First-principles data

Mg1 S2 Se1 Zn2 (P3m1, #156) was studied in GGA-PBE, where its bulk modulus B equals 60 GPa.
Au3 Br1 Cl2 (I4/mmm, #139) was studied in GGA-PBEsol, where its lowest zone-center optical phonon frequency (negative if imaginary) equals 25.67 1/cm.
Within rSCAN, NbSiC2 (P3m1) (remark: doubtful: it includes the strain energy of another functional's geometry) is found to have a heat of formation of -0.08 eV/atom.
Within GGA-PBEsol, a sheet of HfSnS2Te2 (-3% uniaxial strain in its plane, at right angles to a shortest lattice vector) is found to have a calculated E_gap of 0.00 eV.
Mg2CdSn5Se8 (Pm) was studied in LDA, where its heat of formation equals -0.50 eV/atom.
Ga4 S1 Se3 (P3m1, #156) ((0001) in-plane biaxial strain of +2%) was studied in HSEsol, where its calculated minimum direct band gap equals 1.196 eV.
Within rev-vdW-DF2, Ge3 Se4 Sn1 (Cm, #8) is found to have a reciprocal of the direction-averaged inverse hole effective mass of 0.405 m0 and an energy per atom referenced to the Pm atomic arrangement of -2.617 meV/atom.
Within LDA, Co2 Ir1 Pd2 Si5 (P4mm, #99) is found to have a density of electronic states g(E) within roughly 0.2 eV on either side of the Fermi level of 0.547 states/eV per atom.
Mo (Im-3m) was studied in r²SCAN, where its cell volume per atom equals 15.7 Å³ per atom. Measurements on it find a volume of 15.59 Å³/atom (diffraction).
Pb1 Se1 Sn1 Te1 (P4/mmm, #123) ((001) in-plane biaxial strain of -1%) was studied in vdW-DF2, where its cell volume per atom equals 35.3 Å³ per atom.
Li2 Nb1 O6 Ta1 (R3, #146) (ordered, space group R3, 40% unlike pairs) was studied in GGA-PBEsol (remark: doubtful: it includes the strain energy of another functional's geometry), where its heat of formation equals -2.60 eV/atom.
Within PET-OMat-S (machine-learned potential), Al2 Co1 Cu1 (P-6m2, #187) is found to have a c44 of 86.35 GPa, a Poisson's ratio (Voigt–Reuss–Hill average) of 0.259, a longitudinal wave velocity of the polycrystalline aggregate of 6.360 km s⁻¹, a v_t (polycrystal) of 3.626 km s⁻¹ and a Θ_D (elastic) of 510.9 K.
Within SevenNet-0 (machine-learned potential), Co3 Ge2 Si1 Zr3 (P-6, #174) is found to have a c44 of 72.77 GPa, a Poisson's ratio (Voigt–Reuss–Hill average) of 0.354, a longitudinal wave velocity of the polycrystalline aggregate of 5.445 km s⁻¹, a v_t (polycrystal) of 2.585 km s⁻¹ and a Θ_D (elastic) of 347.8 K.
Within WC, Al1 B1 N2 (R3m, #160) ((0001) in-plane biaxial strain of -1%) is found to have a calculated minimum direct band gap of 3.884 eV.
hcp Mg (P63/mmc) (at 6 GPa) was studied in LDA (VWN), where its average v_F equals 9.939 10⁵ m/s.
Al1 Cu1 Ir1 (F-43m, #216) was studied in PET-OMat-S (machine-learned potential), where its lowest zone-center optical phonon frequency (negative if imaginary) equals 177.1 1/cm.
Within WC, Cs2 N1 O6 P1 (Pm, #6) ((100) in-plane biaxial strain of -2%) is found to have an effective mass of electrons of 1.17 m0.
Co1 Fe6 Mn1 Ni2 (P4mm, #99) was studied in GGA-PBEsol (remark: doubtful), where its heat of formation equals 0.03 eV/atom.
fcc cobalt (FM) was studied in GGA-PBEsol, where its lattice parameter along the a axis equals 3.464 Å, its D_calc equals 9.415 g/cc and its mean nearest-neighbour (NN) spacing equals 2.450 Å. Measurements on Co (fcc (β), Fm-3m) find a = 3.55 Å (293 K). Measurements on Co (fcc, Fm-3m) find a density of 8.8 g/cm³ (298 K).
In1 O4 Sc1 Zn1 (R3m, #160) was studied in r²SCAN, where its heat of formation equals -2.45 eV/atom.
Within HSE, WMo3O12 (Pm) (+2% uniaxial strain along [100], other dimensions held) is found to have a calculated minimum direct band gap of 3.924 eV.
Within r²SCAN, SnSi4C5 (P3m1) (+0.75% biaxial strain in the (0001) plane) is found to have a calculated E_gap of 1.25 eV.
SZO (Pm-3m, #221) (constrained to the SrTiO3 lattice) was studied in WC, where its calculated E_gap equals 3.43 eV.
La2ScAlO6 (C2/m) (+3% biaxial strain in the (100) plane) was studied in HSE, where its calculated E_gap equals 5.12 eV.
Ag1 Co1 O4 Si1 (C222_1, #20) was studied in PBE+U, where its largest atomic spin magnetic moment equals 3.050 μB.
Ba3 O9 Ta1 Ti2 (P4/mmm, #123) (+3% axial strain in the [110] direction) was studied in GGA-PBE (remark: doubtful), where its density of electronic states g(E) within roughly 0.4 eV on either side of the Fermi level equals 0.201 states/eV per atom and its E_strain equals 8.996 meV/atom.
Within LDA, Al1 Cu1 Ti2 (P4/mmm, #123) is found to have a density of electronic states g(E) within roughly 0.2 eV on either side of the Fermi level of 0.852 states/eV per atom and an average v_F of 2.779 10⁵ m/s.
Bi1 Gd1 Pt1 (F-43m, #216) was studied in CHGNet 0.3.0 (machine-learned potential), where its lowest zone-center optical phonon frequency (negative if imaginary) equals 71.41 1/cm.
Within HSE, pyrophanite (manganese(II) titanate) ((0001) in-plane biaxial strain of -3%) is found to have a calculated minimum direct band gap of 2.935 eV and a largest atomic spin magnetic moment of 4.460 μB. In the lab, unstrained MnTiO3 (R-3) shows an ordered moment of 4.529 μB (for Mn, 5 K, neutron powder diffraction).
Mo1 Ru6 W1 (P-6m2, #187) was studied in SCAN, where its density of electronic states g(E) within roughly 0.2 eV on either side of the Fermi level equals 0.942 states/eV per atom.
Within LDA, an atomically thin sheet of S1 Se3 Sn2 is found to have a lattice parameter along the a axis of 3.729 Å, a lattice constant b of 6.453 Å, a mean nearest-neighbour (NN) spacing of 2.627 Å and a thickness t measured between outermost atomic centres of 3.193 Å.
Within PET-MAD-S 1.6 (machine-learned potential), Hf1 Si2 Ti1 (Cmmm, #65) is found to have a heat of formation of -0.46 eV/atom.